First-principles data

1. orthorhombic SrAlGaTe$_4$ (I222, no. 23): r2SCAN+D3(BJ) orientationally averaged electronic relative permittivity ε$_r$,∞ 7.366, long-wavelength index of refraction (isotropic average) 2.714
2. monoclinic Cd$_4$S$_3$Se (Cm, no. 8): PBEsol (remark: doubtful) orientationally averaged electronic relative permittivity ε$_r$,∞ 6.640, long-wavelength index of refraction (isotropic average) 2.577; vs observed: CdSe0.25S0.75 (alloy, P63mc): refractive index 2.32 (film, transmission)
3. monoclinic LiTa$_2$NbO$_8$ (C2, no. 5): r2SCAN orientationally averaged electronic relative permittivity ε$_r$,∞ 4.865, long-wavelength index of refraction (isotropic average) 2.206
4. hexagonal Ba$_3$Ca$_3$Sr$_2$Ta$_4$O$_{18}$ (P-6, no. 174): SG4 orientationally averaged electronic relative permittivity ε$_r$,∞ 3.826, long-wavelength index of refraction (isotropic average) 1.956, birefringence n$_∥$ − n$_⊥$ relative to the optic axis -0.127
5. BaSr2CaO4 (P4/mmm): PBEsol orientationally averaged electronic relative permittivity ε$_r$,∞ 4.003, long-wavelength index of refraction (isotropic average) 2.001, birefringence n$_∥$ − n$_⊥$ relative to the optic axis 0.000
6. monoclinic Cs$_4$Au$_2$HCl (P2/m, no. 10): PBEsol orientationally averaged electronic relative permittivity ε$_r$,∞ 3.499, long-wavelength index of refraction (isotropic average) 1.870
7. triclinic PbB$_2$ZrS$_5$O (P1, no. 1): PBEsol orientationally averaged electronic relative permittivity ε$_r$,∞ 8.358, long-wavelength index of refraction (isotropic average) 2.891
8. triclinic Ca$_2$Zn$_3$CdSe$_4$Te$_2$ (P1, no. 1): r2SCAN+D3(BJ) orientationally averaged electronic relative permittivity ε$_r$,∞ 6.530, long-wavelength index of refraction (isotropic average) 2.555
9. In2GaAlP4 (I-4): r2SCAN orientationally averaged electronic relative permittivity ε$_r$,∞ 8.948, long-wavelength index of refraction (isotropic average) 2.991
10. orthorhombic BaO$_4$I$_2$ (Ccce, no. 68): r2SCAN orientationally averaged electronic relative permittivity ε$_r$,∞ 3.926, long-wavelength index of refraction (isotropic average) 1.981
11. AlGaIn2N4 (No. 7): r2SCAN+D3(BJ)-ATM orientationally averaged electronic relative permittivity ε$_r$,∞ 5.895, long-wavelength index of refraction (isotropic average) 2.428
12. CsAlBiH (P3m1): r2SCAN (remark: doubtful) orientationally averaged electronic relative permittivity ε$_r$,∞ 8.216, long-wavelength index of refraction (isotropic average) 2.866
13. Mg3ZnSi2S8 (R-3m): PBEsol (remark: doubtful) orientationally averaged electronic relative permittivity ε$_r$,∞ 6.763, long-wavelength index of refraction (isotropic average) 2.600
14. monoclinic Ag$_2$SnPbBr$_6$ (Cm, no. 8), biaxial ε$_∥$ = +1%, (001) plane: PBEsol orientationally averaged electronic relative permittivity ε$_r$,∞ 4.690, long-wavelength index of refraction (isotropic average) 2.166
15. monoclinic YScGe$_2$O$_7$ (C2, no. 5): r2SCAN+D3(BJ) orientationally averaged electronic relative permittivity ε$_r$,∞ 3.468, long-wavelength index of refraction (isotropic average) 1.862
16. gahnite (ZnAl$_2$O$_4$): r2SCAN orientationally averaged electronic relative permittivity ε$_r$,∞ 3.223, long-wavelength index of refraction (isotropic average) 1.795, birefringence n$_∥$ − n$_⊥$ relative to the optic axis 0.000; vs observed: refractive index 1.8 (gahnite, at 589 nm)
17. triclinic BaAl$_2$SiSe$_6$ (P1, no. 1): r2SCAN+D3(BJ)-ATM orientationally averaged electronic relative permittivity ε$_r$,∞ 5.450, long-wavelength index of refraction (isotropic average) 2.335
18. Ca2ThTeS3 (Amm2): r2SCAN+D3(BJ)-ATM orientationally averaged electronic relative permittivity ε$_r$,∞ 5.446, long-wavelength index of refraction (isotropic average) 2.334
19. trigonal Mg$_2$Cd$_2$SSe$_3$ (P3m1, no. 156): PBEsol (remark: doubtful) orientationally averaged electronic relative permittivity ε$_r$,∞ 5.742, long-wavelength index of refraction (isotropic average) 2.396
20. CsAuTe3 (C2/c): PBEsol (remark: doubtful) orientationally averaged electronic relative permittivity ε$_r$,∞ 16.73, long-wavelength index of refraction (isotropic average) 4.090
21. tetragonal LiAgAl$_2$S$_4$ (I-42m, no. 121): PBEsol orientationally averaged electronic relative permittivity ε$_r$,∞ 5.221, long-wavelength index of refraction (isotropic average) 2.285, birefringence n$_∥$ − n$_⊥$ relative to the optic axis 0.043
22. tetragonal AgZnAsO$_4$ (I-4, no. 82), biaxial ε$_∥$ = +1.5%, (001) plane: HLE16 orientationally averaged electronic relative permittivity ε$_r$,∞ 2.763, long-wavelength index of refraction (isotropic average) 1.662, birefringence n$_∥$ − n$_⊥$ relative to the optic axis -0.047
23. CsHgBrI2 (P21/m): PBEsol orientationally averaged electronic relative permittivity ε$_r$,∞ 4.047, long-wavelength index of refraction (isotropic average) 2.012
24. CuInGeS4 (I-4), +2% biaxial strain in the (100) plane: PBEsol (remark: doubtful) orientationally averaged electronic relative permittivity ε$_r$,∞ 7.930, long-wavelength index of refraction (isotropic average) 2.816